Simulation summary

* K3FeO4 in P21/m: DFT (r2SCAN) average volume per atom 17.7 A^3/atom [observed: K3FeO4 (Pnma): volume 17.15 Å³/atom (diffraction)]
* Th7Co3 in P63mc: DFT-PBE heat of formation -0.25 eV atom⁻¹
* HfBe4C3 in P-3m1: r2SCAN+rVV10 heat of formation -0.16 eV atom⁻¹
* CsCr3TeO8 in C2/m: r2SCAN+U magnetic moment 0.00 μB per atom
* Ca2RuAl3 in R-3m, no spin: DFT-PBE average volume per atom 19.8 A^3/atom
* NaLi2MoF6 in R3: DFT (r2SCAN) average volume per atom 11.6 A^3/atom
* rutile MnF2: r2SCAN+U ρ 3.89 g/cm^3, ΔE vs. competing phases -333 meV per atom [observed: density 3.98 g/cm³ (given as specific gravity)]
* Ba2LaTaO6 in R-3: DFT (r2SCAN) heat of formation -3.38 eV atom⁻¹
* Mn3Fe2Se6 in C2: DFT (r2SCAN) ρ 4.59 g/cm^3, energy of cohesion 3.76 eV atom⁻¹
* KCo2Sb2 in I4/mmm: DFT (r2SCAN) heat of formation -0.10 eV atom⁻¹
* NaGdSiS4 in P21: hybrid DFT (HSE06) theoretical band gap 3.78 eV
* K2CuAuCl6 in P21/c: DFT (r2SCAN) average electron effective mass 0.69 m_0
* NaP2N3F2 in Cm: the Bethe-Salpeter equation (on r2SCAN's bands) S_1 exciton binding energy (BSE) 1.357 eV, E(first bright exciton) − E(S_1) 303 meV, singlet–triplet energy gap ΔE_ST 170.1 meV
* Ca2Lu2O5 in C2/m: DFT (r2SCAN) average volume per atom 14.6 A^3/atom
* Na2MgRuH6 in Fm-3m: DFT (r2SCAN) magnetic moment 0.00 μB per atom
* Sr3Sc4O9 in R3: DFT-PBE heat of formation -3.23 eV atom⁻¹
* CaPt(BO3)2 in R-3: r2SCAN+rVV10 magnetic moment 0.00 μB per atom
* InIr3S5 in Pmn21: DFT (r2SCAN) average volume per atom 17.1 A^3/atom
* La2BiSb in R-3m: r2SCAN+rVV10 magnetic moment 0.00 μB per atom
* SrSO4 in Cmcm: DFT (r2SCAN) average volume per atom 14.5 A^3/atom [observed: SrSO4 (Pnma): volume 12.79 Å³/atom (diffraction)]
* K2FeO4 in P-3m1: DFT (r2SCAN) heat of formation -1.53 eV atom⁻¹ [observed: K2FeO4 (Pnma): formation enthalpy -1027 kJ/mol]
* Co3Ru in P63/mmc, double counting: fixed, kelvin: 600: PBEsol+DMFT at 600 K with a fixed double counting minimum of the magnetic-ion character at the VBM and at the CBM (DMFT, 0 if gapless or if the gap is set by a wide band) 0.0 %, mean long-time local moment on cobalt in dynamical mean-field theory 0.6 μB
* GdPt2HgIn6 in I4/mmm: DFT (r2SCAN) largest local moment 7.19 μB, magnetisation μ_0M 0.00 T, spin polarization ratio at the Fermi energy (absolute value) 0.0 %, lowest energy among non-FM spin configurations, referenced to FM -2 meV per magnetic atom
* Sr2MnInO5 in Ima2: a study of an altermagnet's splitting in HSE06 (with r2SCAN+U's k-mesh correction) mean AM spin splitting at the HSE06 level 0.016 eV